Simulation summary

When orthorhombic Ag4Au3 (No. 71) (+0.75% axial strain in the [100] direction) is calculated with DFT (PBEsol), the volume per atom is 16.8 A^3/atom.

We ran DFT (PBEsol) on monoclinic ordered Ge6.5Si0.5C (No. 8) (-2% axial strain in the [001] direction) and found that its volume per atom is 19.2 A^3/atom.

When rhombohedral LaYSbBi (No. 160) is calculated with MS0, the volume per atom is 32.7 A^3/atom.

When monoclinic orthophosphoric acid (No. 8) (pressurized to 2 GPa) is calculated with DD-RSH-CAM, the theoretical smallest valence-to-conduction band gap at the same k-point is 11.41 eV.

When tetragonal AlGa2MgCa (No. 119) is calculated with DFT (r2SCAN), the lattice constant a is 4.275 Å, the cell length c is 11.39 Å, the D_calc is 3.682 g/cc and the mean nearest-neighbor separation is 2.712 Å.

When BaLaCuS2Se (Cmcm) is calculated with DFT-LDA (remark: doubtful: it includes the strain energy of another functional's geometry), the E_form is -1.74 eV per atom.

When tetragonal Li2IrHg (No. 139) is calculated with SG4, the DOS near E_F (about ±0.2 eV) is 0.391 states/eV per atom.

We ran DFT (PBEsol) on tetragonal SnNa2BrI3 (No. 107) and found that its electron band mass is 0.14 mₑ.

We ran SevenNet-0 (machine-learned potential) on tetragonal InNi12Si3 (No. 123) and found that its polycrystalline shear modulus in the Voigt-Reuss-Hill approximation is 56.57 GPa, its E_VRH is 154.3 GPa, its elastic stiffness constant C11 is 243.5 GPa, its elastic stiffness constant C12 is 162.0 GPa, its elastic stiffness constant C13 is 159.9 GPa and its elastic stiffness constant C33 is 245.4 GPa.

We ran DFT-LDA on rhombohedral caesium hexafluorobromate (No. 166) and found that its volume per atom is 16.6 A^3/atom. When CsBrF6 (R-3) is measured, the volume is 17.48 Å³/atom (diffraction).

We ran HISS on orthorhombic RuF2Cl2 (No. 65) (with the lattice vectors of RuF2Br2) and found that its maximum spin magnetic moment on a single atom is 1.409 Bohr magnetons.

We ran HSEsol on trigonal HgZnMg4As4 (No. 156) (-4.5% [0001] uniaxial strain, lateral dimensions fixed) and found that its photon energy at which the absorption coefficient reaches 10 μm⁻¹ is 1.860 eV, its reflectance at 589 nm is 40.48 %, its RI at 589 nm is 4.297, its imaginary refractive index (589 nm) is 0.905, its RI at 193 nm is 1.280 and its imaginary refractive index (193 nm) is 2.667.

We ran PET-OMat-S (machine-learned potential) on Fe2Ru9Pd (P4/mmm) and found that its compression modulus is 234 GPa.

When triclinic SiGe3N4O2 (No. 1) (biaxial ε_∥ = +4.5%, (001) plane) is calculated with DFT (PBEsol), the electron band mass is 0.35 mₑ.

We ran r²SCAN+rVV10 on rhombohedral CH6F6N3As (No. 166) and found that its theoretical smallest valence-to-conduction band gap at the same k-point is 4.051 eV.

We ran DFT (PBEsol) on rhombohedral Hg2Pb3S4Se (No. 160) and found that its volume per atom is 23.9 A^3/atom.

We ran HSE06+D3 on C8H2F4O4 (C2/m) (at 4.5 GPa) (remark: doubtful) and found that its electron band mass is 2.80 mₑ.

When tetragonal Sn2Co4CuMn (No. 123) (biaxial ε_∥ = -0.75%, (001) plane) is calculated with HISS (remark: doubtful: it relaxed to a cell whose proportions differ from the given one's by over 8%), the net spin moment is 1.41 μB per atom.

We ran DFT-LDA on tetragonal PtCoLaSi2 (No. 129) and found that its net spin moment is 0.09 μB per atom.

When tetragonal Cd3BN3 (No. 123) is calculated with DFT (PBEsol), the D_calc is 6.959 g/cc, the mean nearest-neighbor separation is 1.894 Å, the lattice constant a is 3.309 Å, the cell length c is 8.503 Å and the Cd-site bond distance averaged over the first neighbor shell is 2.376 Å.

We ran DFT (PBEsol) on orthorhombic Cu3NiCo (No. 42) (Fmm2 ordered phase) and found that its E_form is 0.04 eV per atom.

We ran DFT-LDA on orthorhombic ordered SnSe0.5Te0.5 (No. 31) and found that its m_h* (harmonic average over directions) is 0.206 mₑ.

We ran hybrid DFT (HSE06) on rhombohedral GaTiCl6 (No. 148) and found that its volume per atom is 22.6 A^3/atom.

We ran hybrid DFT (HSE06) on orthorhombic GaY3O6 (No. 36) (+2.4% [100] uniaxial strain, lateral dimensions fixed) and found that its mean nearest-neighbor separation is 2.037 Å, its minimum distance from Y to its nearest neighbors is 2.202 Å and its maximum first-shell bond length around yttrium is 2.588 Å.

We ran DFT (r2SCAN) on rhombohedral Ga3AuZr2 (No. 166) (biaxial ε_∥ = +2.4%, (11-20) plane) and found that its DOS near E_F (about ±0.2 eV) is 0.506 states/eV per atom and its average in-plane stress (tensile positive) is 5.706 GPa.

We ran DFT (PBEsol) on hexagonal LuCaRbF6 (No. 174) and found that its E_form is -3.73 eV per atom.

We ran DFT (PBEsol) on Na2NbVS4 (P-6m2) and found that its elastic stiffness constant C13 is 38.16 GPa, its elastic stiffness constant C33 is 149.6 GPa, its elastic stiffness constant C44 is 44.50 GPa, its Poisson's ratio ν_H in the Hill approximation is 0.233, its polycrystalline longitudinal sound velocity is 6.240 km s⁻¹ and its speed of sound (shear waves, polycrystal) is 3.682 km s⁻¹.

We ran EAM (force field) on rhombohedral Pt7Ag (No. 166) and found that its polycrystalline shear modulus in the Voigt-Reuss-Hill approximation is 57.52 GPa, its E_VRH is 159.4 GPa, its elastic stiffness constant C11 is 346.5 GPa, its elastic stiffness constant C12 is 210.9 GPa, its elastic stiffness constant C13 is 179.7 GPa and its elastic stiffness constant C33 is 284.2 GPa.

We ran PBEsol+DMFT on cubic CoIrZrMg (No. 215) and found that its largest persistent d-electron local moment in the paramagnet is 0.475 Bohr magnetons, its largest instantaneous d-shell magnetic moment is 1.460 Bohr magnetons and its quasiparticle mass enhancement 1/Z is 1.898.

We ran vdW-DF-C09 on rhombohedral NbLiSe3 (No. 148) and found that its theoretical smallest valence-to-conduction band gap at the same k-point is 0.752 eV.

When trigonal Pb3SnSTe3 (No. 156) is calculated with hybrid DFT (HSE06), the theoretical VBM–CBM gap is 1.01 eV.

We ran rVV10 on monoclinic MnAt2 (No. 12) (remark: doubtful) and found that its electron band mass is 1.25 mₑ.